We ran HSE06+D3(BJ) on BaPb2I6 [R-3m] and found that its calculated largest eigenvalue gap in the neighborhood of the Fermi level is 2.961 eV and its calculated energy gap between occupied and unoccupied states is 2.961 eV. We ran HSE06 on Cu substituting for B in zinc-blende BP [F-43m] (6.25% Cu) and found that its calculated largest eigenvalue gap in the neighborhood of the Fermi level is 1.198 eV and its calculated energy gap between occupied and unoccupied states is 0.000 eV. In the lab, undoped BP (F-43m) shows a band gap of 2.0 eV (300 K). We ran HSE06 on a Mg atom occupying a Na lattice site (Mg_Na) in K2NaInBr4 [P2/m, monoclinic] (1 in 4) and found that its calculated largest eigenvalue gap in the neighborhood of the Fermi level is 3.184 eV, its calculated energy gap between occupied and unoccupied states is 0.022 eV, its total spin moment m_s of the cell is 1 Bohr magnetons and its largest atomic spin magnetic moment is 0.073 Bohr magnetons. When PbCdSeTe [R3m, rhombohedral] is calculated with HSE06, the calculated largest eigenvalue gap in the neighborhood of the Fermi level is 2.070 eV and the calculated energy gap between occupied and unoccupied states is 2.070 eV. We ran HSE06 on a sheet of InGaSTe and found that its calculated largest eigenvalue gap in the neighborhood of the Fermi level is 0.915 eV and its calculated energy gap between occupied and unoccupied states is 0.915 eV. When Ba2ScAuO6 [Fm-3m, cubic] is calculated with r2SCAN, the calculated largest eigenvalue gap in the neighborhood of the Fermi level is 1.730 eV and the calculated energy gap between occupied and unoccupied states is 1.730 eV. When a Co atom occupying a Pt lattice site (Co_Pt) in HfZr2Pt4Sb4 [Fmm2, orthorhombic] (1 in 12) is calculated with PBEsol, the calculated largest eigenvalue gap in the neighborhood of the Fermi level is 0.822 eV and the calculated energy gap between occupied and unoccupied states is 0.000 eV. When BaGe7P12 [R-3, rhombohedral] is calculated with r2SCAN, the calculated largest eigenvalue gap in the neighborhood of the Fermi level is 1.276 eV and the calculated energy gap between occupied and unoccupied states is 1.276 eV. In experiments on it, the band gap is 1.6 eV (powder, diffuse reflectance). When Cu2Ga2Se3Te [C2, monoclinic] is calculated with r2SCAN+SOC, the calculated largest eigenvalue gap in the neighborhood of the Fermi level is 0.511 eV and the calculated energy gap between occupied and unoccupied states is 0.511 eV. We ran BLYP on a N atom occupying an O lattice site (N_O) (site 2 of 4) in JBW-type silicon(IV) oxide (1 in 24) and found that its calculated largest eigenvalue gap in the neighborhood of the Fermi level is 3.972 eV and its calculated energy gap between occupied and unoccupied states is 0.713 eV. Measurements on undoped SiO2 (phase not stated) find a band gap of 8.95 eV. We ran LDA on Cd5Zn3Se8 [P3m1] and found that its calculated largest eigenvalue gap in the neighborhood of the Fermi level is 0.413 eV and its calculated energy gap between occupied and unoccupied states is 0.413 eV. When Li2TlAlSe4 [I-4, tetragonal] is calculated with r2SCAN+D4, the calculated largest eigenvalue gap in the neighborhood of the Fermi level is 1.936 eV and the calculated energy gap between occupied and unoccupied states is 1.936 eV. When K2H6CoP2O8 [C2/m, monoclinic] is calculated with SCAN0, the calculated largest eigenvalue gap in the neighborhood of the Fermi level is 6.659 eV, the calculated energy gap between occupied and unoccupied states is 6.659 eV and the largest atomic spin magnetic moment is 2.791 Bohr magnetons. We ran HSE06 on Li2Mg2BiAs [P-4m2, tetragonal] and found that its calculated largest eigenvalue gap in the neighborhood of the Fermi level is 1.152 eV and its calculated energy gap between occupied and unoccupied states is 1.152 eV. We ran HSE06 on a Pt atom occupying a Bi lattice site (Pt_Bi) in eulytine (bismuth orthosilicate) (1 in 8) and found that its calculated largest eigenvalue gap in the neighborhood of the Fermi level is 2.897 eV, its calculated energy gap between occupied and unoccupied states is 2.897 eV, its total spin moment m_s of the cell is 1 Bohr magnetons and its largest atomic spin magnetic moment is 0.533 Bohr magnetons. Measurements on undoped Bi4Si3O12 (I-43d) find an optical gap of 4.35 eV (single crystal, transmission cut-off wavelength). When delafossite YCuO2 [R-3m] is calculated with HSE06, the calculated largest eigenvalue gap in the neighborhood of the Fermi level is 3.916 eV and the calculated energy gap between occupied and unoccupied states is 3.916 eV. In the lab, YCuO2 (phase not stated) shows an optical gap of 3.5 eV.